According to r²SCAN+rVV10, CdI2-type tin(IV) selenide has an average volume per atom of 26.3 Å^3/atom. Experiment gives SnSe2 (P-3m1) a volume of 25.73 Å³/atom (diffraction).
At the DFT (r2SCAN) level, Ga3SiB3O11 (#1) (no spin) shows an average volume per atom of 10.5 Å^3/atom.
At the DFT (r2SCAN) level, NbLuO3 (#4) shows an average volume per atom of 12.2 Å^3/atom.
At the r²SCAN+rVV10 level, ZnNi3S4 (R-3m) shows an average volume per atom of 14.4 Å^3/atom.
At the r²SCAN+U level, MoV2O5 (#14) shows an average volume per atom of 10.6 Å^3/atom.
At the r²SCAN+U level, BaTi2O4 (P-1) shows an average volume per atom of 14.5 Å^3/atom.
According to DFT (r2SCAN), Fe2MgY (#129) has an average volume per atom of 20.0 Å^3/atom.
At the DFT (r2SCAN) level, InGeO (#225) shows an average volume per atom of 24.6 Å^3/atom.
At the DFT (r2SCAN) level, NiY3BS7 (#173) shows an average volume per atom of 19.1 Å^3/atom.
At the DFT (r2SCAN) level, W2ScGe (#141) shows an average volume per atom of 17.3 Å^3/atom.
At the r²SCAN+rVV10 level, MgBe2WN4 (I-42m) shows an average volume per atom of 10.2 Å^3/atom.
At the r²SCAN+U+rVV10 level, VNb2O7 (#1) shows an average volume per atom of 13.2 Å^3/atom.